First-principles data

LiLaHfTiO6 (space group F-43m), at 2.5 GPa
functional: DFT (PBEsol)
electron effective mass m*: 0.59 m_0

Hf2VN3 (space group Immm), AFM, alternating (110) planes
functional: DFT (PBEsol)
density: 11.74 g/cm3
average distance from each atom to its closest neighbor: 2.175 Å

HfZr2MoO8 (space group Pmm2)
functional: r2SCAN meta-GGA
net magnetization: 0.17 μ_B/atom

MgHgZn2Te4 (space group P-4m2)
functional: MACE-MPA-0 (machine-learned potential)
elastic stiffness constant C44: 21.58 GPa
Poisson's ratio (Voigt–Reuss–Hill average): 0.319
speed of sound (longitudinal, polycrystalline): 3.277 km s⁻¹
transverse wave speed c_T in a polycrystalline solid: 1.689 km s⁻¹
Debye temperature from elastic constants: 176.0 K

K3NaCu4Mo4N8 (space group I-4m2)
functional: DFT-LDA
density of states within about 0.4 eV of the Fermi energy: 0.575 states/eV per atom

PtNiGeSi (space group P2_1), (100)-plane biaxial strain: +2%
functional: WC
remark: doubtful: it includes the strain energy of another functional's geometry
strain energy E_s: 2.042 meV/atom

γ-Si3N4 (space group Fd-3m), -1% biaxial strain in the (001) plane
functional: DFT (PBEsol)
computed E_gap: 3.14 eV
experimental value: unstrained Si3N4 (cubic spinel, Fd-3m): band gap = 4.8 eV (powder, soft X-ray absorption and emission spectroscopy)

L12 ScIr3 (space group Pm-3m)
functional: DFT (PBEsol)
computed E_gap: 0.00 eV

PbSi3C2Ge2 (space group P3m1)
functional: rev-vdW-DF2
cell volume per atom: 16.6 A^3/atom

Ba3Ti2SnO9 (space group Cmmm), -2.4% [100] uniaxial strain
functional: r2SCAN+D3(BJ)-ATM
cell volume per atom: 12.9 A^3/atom

HfVO4 (space group Pc)
functional: DFT (PBE)
largest on-site spin moment: 0.801 μ_B

Ba2ZrSnO6 (space group P4/mmm)
functional: DFT (PBE)
electron effective mass m*: 0.39 m_0

hafnium disulfide, isolated sheet
functional: rSCAN
electron affinity: 5.09 eV

VPtTe4 (space group P2/m), (100)-plane biaxial strain: -1.5%
functional: DFT-LDA
density of states within about 0.2 eV of the Fermi energy: 0.617 states/eV per atom
near-E_F spin polarization: 48.61 %
largest on-site spin moment: 1.553 μ_B

Pt3Hg (space group Pm-3m)
functional: DFT-LDA
minimum optical phonon frequency ω_min at the Γ point (imaginary modes negative): 106.7 1/cm

cubic lead hafnate
functional: HSE06@PBE
computed E_gap: 3.53 eV
experimental value: PbHfO3 (perovskite, Pbam): band gap = 3.4 eV (optical measurement)

ordered InTe0.5S0.5 (space group Fmmm), (010)-plane biaxial strain: +1%
functional: r2SCAN meta-GGA
unit-cell edge length a: 7.055 Å
lattice constant b: 11.67 Å
lattice parameter c: 11.89 Å
density: 5.286 g/cm3
average distance from each atom to its closest neighbor: 2.842 Å
shortest Te nearest-neighbour distance: 2.822 Å

Cd2Zn (space group I4/mmm)
functional: DFT-LDA
cell volume per atom: 18.1 A^3/atom

ScNaF4 (space group R-3m)
functional: SevenNet-0 (machine-learned potential)
isotropic shear modulus μ (Hill approximation): 28.01 GPa
Young's modulus E in the Hill approximation: 72.85 GPa
elastic stiffness constant C11: 114.1 GPa
elastic stiffness constant C12: 60.36 GPa
elastic stiffness constant C13: 33.87 GPa
elastic stiffness constant C33: 80.69 GPa

PtNi3Si4 (space group Pm)
functional: DFT (PBE)
remark: doubtful: it includes the strain energy of another functional's geometry
formation enthalpy: -0.53 eV per atom

W2Mo2Se7Te (space group P3m1)
functional: DFT-LDA
electron effective mass m*: 0.66 m_0

HfGeSi4N8 (space group R3m), (10-10)-plane biaxial strain: -1%
functional: GFN1-xTB (tight binding)
electron effective mass m*: 1.98 m_0

MgZnTe2 (space group R3m)
functional: DFT (PBEsol)
unit-cell edge length a: 4.406 Å
lattice parameter c: 21.84 Å
density: 4.678 g/cm3
average distance from each atom to its closest neighbor: 2.671 Å

tantalum ditelluride (space group P6_3/mmc)
functional: DFT-LDA
remark: without LO-TO splitting
highest Γ-point phonon frequency: 220 1/cm